{"compound": "MnV2O5", "space_group": "Cmcm", "system": "temperature: 300", "method": "Boltzmann equation in the hybrid HSE06", "remark": "without scattering by spins", "mean lattice thermal conductivity at 300 K by the Boltzmann equation in HSE06 [W/(m K)]": 4.87, "lattice thermal conductivity in HSE06 at 300 K in the worst direction [W/(m K)]": 3.45, "ratio of the lattice thermal conductivity in HSE06 at 300 K in the best direction to that in the worst": 1.73}
{"compound": "chalcopyrite LiInSe2", "space_group": "I-42d", "method": "HSE06+D3", "formation energy [eV per atom]": -1.01}
{"compound": "rhombohedral Ba3ZnO4", "space_group": "R-3c", "system": "light: 250, lifetime: 1, gap: HSE06, bands: semilocal", "method": "HSE06, with r²SCAN's spin-orbit correction", "calculated band gap in the cell [eV]": 3.46}
{"compound": "trigonal Cs2LiAlCl6", "space_group": "P-3m1", "method": "r²SCAN+rVV10", "density [g/cm³]": 3.26, "energy above competing phases [meV/atom]": -17, "cohesive energy [eV/atom]": 3.66}
{"compound": "monoclinic Ca5Au2", "space_group": "C2/c", "method": "r²SCAN+rVV10", "volume [Å³ per atom]": 31.2, "experimental value": "volume 31.50 Å³/atom (diffraction)"}
{"compound": "monoclinic Mg2HgTe3", "space_group": "Cc", "method": "DFT-r2SCAN", "calculated least direct gap [eV]": 1.68}
{"compound": "rhombohedral Ta5W2", "space_group": "R-3m", "method": "DFT-r2SCAN", "magnetic moment [μB per atom]": 0.00}
{"compound": "orthorhombic Sr(N3)2", "space_group": "Fddd", "system": "temperature: 100", "method": "DFT-r2SCAN", "lattice thermal conductivity along c at 100 K by the Boltzmann equation in r2SCAN [W/(m K)]": 5.72}
{"compound": "tetragonal Ag2FeSnSe4", "space_group": "I-42m", "method": "DFT-r2SCAN", "density [g/cm³]": 5.58, "energy above competing phases [meV/atom]": 22, "cohesive energy [eV/atom]": 3.28}
{"compound": "orthorhombic CaZn2O3", "space_group": "Cmc21", "method": "DFT-r2SCAN", "formation energy [eV per atom]": -2.12}
{"compound": "monoclinic Pr4Ni3C5", "space_group": "C2/m", "system": "(100)-oriented surface, no spin", "method": "DFT-r2SCAN", "surface energy [J/m²]": 1.48}
{"compound": "GeCl", "space_group": "R-3m", "method": "DFT-HSE06", "volume [Å³ per atom]": 31.0}